Computed values

| formula | space group | system | functional | remark | calculated direct gap Eg,dir [eV] | measured |
|---|---|---|---|---|---|---|
| tetragonal platinum(II) sulfide | - | -1.5% axial strain in the [001] direction | HSE06@PBE | - | 1.674 | unstrained PtS (P42/mmc): optical gap 0.8 eV (298 K) |
| t-zirconia | - | at 7.5 gigapascals | HSEsol | - | 5.826 | ZrO2 (tetragonal, P42/nmc): smallest direct gap 5.87 eV (film, nanostructure, 5 nm layers in Al2O3 nanolaminate, Al2O3 absorption subtracted, optical transmission and reflection) |
| zinc selenide | - | (001) in-plane biaxial strain of -0.75% | r²SCAN+D3(BJ) | - | 1.944 | unstrained ZnSe (zincblende, F-43m): band gap 2.67 eV |
| ScAl2N3 | P3m1 | - | r²SCAN | - | 3.487 | - |
| zircon-type ZrSiO₄ | - | - | r²SCAN | - | 5.534 | - |
| α-lithium oxide | - | - | PBE0@PBE | - | 7.794 | - |
| BSb | F-43m | - | WC | - | 3.002 | - |
| InAl2P2As | I-4m2 | - | PBEsol | - | 1.653 | - |
| zinc oxide | - | at 5 gigapascals | GW (G0W0 from PBE) | - | 1.881 | ZnO (wurtzite, P63mc) at ambient pressure: band gap 3.37 eV (bulk) |
| indium phosphide | - | at 2 gigapascals | GW (G0W0 from PBE) | - | 1.460 | InP (zincblende, F-43m) at ambient pressure: band gap 1.34 eV (300 K, direct) |
| rocksalt magnesium sulfide | - | - | GW (G0W0 from PBE) | - | 5.231 | - |
| BeMgSe₂ | P3m1 | - | PBE | - | 2.541 | - |
| antifluorite lithium telluride | Fm-3m | - | GW (G0W0 from PBE) | - | 4.616 | - |
| GaAl2P3 | I-4m2 | +0.8% uniaxial strain along [001] | PBE0@PBE | doubtful: the k-mesh, or the interpolation on it, may be too coarse | 3.290 | - |
| AlGaN₂ | R3m | - | GW (G0W0 from PBE) | - | 4.061 | - |
| Cs2TeI6 | Fm-3m | at 0.5 GPa | WC | - | 1.517 | - |
| Ruddlesden-Popper strontium orthotitanate | I4/mmm | -0.5% axial strain in the [001] direction | PBE0 | - | 4.409 | - |
| sodium chloride | - | - | PBE | - | 4.968 | band gap 9.0 eV (approximate, optical absorption) |
| sphalerite (zinc sulfide) | - | - | HSE06@PBE | - | 3.418 | band gap 3.54 eV (β, 300 K) |
| spinel lithium molybdate | - | - | PBEsol | - | 3.958 | - |
| SbCuS2 | P3m1 | - | HSE06 | - | 0.932 | SbCuS2 (phase not stated): smallest direct gap 1.69 eV (4 K, optical absorption) |
| antifluorite potassium sulfide | - | - | HSE06@PBE | - | 3.605 | - |
| AlBP2 | R3m | - | PBEsol | - | 1.456 | - |
| c-boron phosphide | - | - | HSE06 | - | 4.376 | BP (F-43m): smallest direct gap 4.25 eV (film, photo- and electroreflectance) |
| α-boron | - | -2.4% biaxial strain parallel to (10-10), zero out-of-plane strain | HSE06@PBE | - | 2.184 | B (amorphous): smallest direct gap 1.38 eV (film, from spectral dependence of imaginary permittivity, optical constants) |
| aluminum arsenide | - | +0.5% axial strain in the [111] direction | GW (G0W0 from PBE) | - | 2.943 | unstrained AlAs (zincblende, F-43m): smallest direct gap 3.0 eV |
| fluorite CdF2 | Fm-3m | at 9 GPa | PBEsol | - | 3.522 | CdF2 (Fm-3m) at ambient pressure: smallest direct gap 8.4 eV |
| BN | F-43m | -1.2% uniaxial strain along [110] | GW (G0W0 from PBE) | - | 10.87 | BN (hexagonal (layered), P63/mmc): smallest direct gap 6.42 eV (film, 300 K, photocurrent excitation spectroscopy) |
| 2H-SnS2 | P-3m1 | -3% biaxial strain in the (0001) plane | HSE06 | - | 2.680 | unstrained SnS2 (CdI2 type, P-3m1): smallest direct gap 2.88 eV (single crystal, forbidden direct transitions, optical absorption) |
| cadmium telluride | - | (001) in-plane biaxial strain of +1.2% | HSE06@PBE | - | 1.355 | unstrained CdTe (F-43m): band gap 1.49 eV (300 K) |
| PtRb₂Se₂ | Immm | - | HSE06@PBE | - | 2.675 | - |
| NaN3 | R-3m | +0.8% biaxial strain in the (0001) plane | HSE06@PBE | - | 5.798 | - |